DFT results

Crystal	Space group	System	Theory	Remark	Magnetic moment [μB per atom]	measured
Sn2FeLiO6	#146	-	LDA+SOC	-	0.5	-
CrSeI	#11	-	r2SCAN+SOC	-	1.0	-
Ir2CoZn	-	(110) film, about 8 Å thick, with Fe for the outermost Co	DFT-PBEsol	-	0.5	-
Ga2Tb	#191	-	PBEsol+U+SOC	-	2.1	-
beta-manganese monoboride	-	-	OFR2	-	0.9	saturation moment per atom 0.915 μB (orthorhombic FeB-type, ceramic, 5 K, SQUID magnetic hysteresis)
cupric molybdate-III	-	-	DFT (r2SCAN)	not the ground state; doubtful: two programs disagree under PBEsol	0.2	-
InPdGd(10-10)	#189	13.1 Å thick	DFT-PBEsol	-	2.4	-
VTa2O6	#12	-	hybrid DFT (HSE06)	-	0.3	-
Mn2YPN	#63	-	DFT (r2SCAN)	-	1.0	-
CoMn2V3(1 1 0)	#123	4.0 Å thick	optPBE-vdW	-	0.0	-
Zn2Ni2Ge	-	slab model of the (10-10) surface, thickness ≈ 14 Å, indices referred to the ordered cell, Co substituted for the outermost Ni	DFT-PBEsol	-	0.1	-
AlMnV4(1 1 0)	#123	6.3 Å thick	DFT (r2SCAN)	doubtful	0.4	-
AuNi5	#65	-	DFT (r2SCAN)	-	0.6	-
Ti3FeCoIr	I4/mmm	-	r2SCAN+rVV10	-	0.3	-
FeZr2Si2(0 1 0)	#12	5.8 Å thick	DFT (r2SCAN)	doubtful	0.3	-
Co2Cr2V3Nb	#107	-	BEEF-vdW	-	0.3	-
Co4CaAs2(1 0 0)	#136	14.4 Å thick	hybrid DFT (HSE06)	doubtful: the cells may be in different spin or electronic states, so their differences needn't come from the stated change	1.1	-
In3Pd6Ag3Au2Ni	#8	-	DFT (r2SCAN)	doubtful: the run may have ended in a false, metastable or unconverged electronic or spin state	0.1	-
Cs2OsCl5Br	I4mm	(100) surface, 3.6 Å film	DFT (r2SCAN)	-	0.2	-
NiPdF6(11-20)	#148	4.9 Å thick	hybrid DFT (HSE06)	-	0.2	-
SnMn2F6(11-20)	#162	8.3 Å thick	DFT (r2SCAN)	-	1.1	-
IrNi2Co	#123	-	DFT-PBEsol	-	1.0	-
PbAgPr	#186	-	DFT (r2SCAN)	not the ground state	0.7	-
CsK2OsO4	I-4m2	(100) surface, 16.0 Å film	DFT-PBEsol	-	0.1	-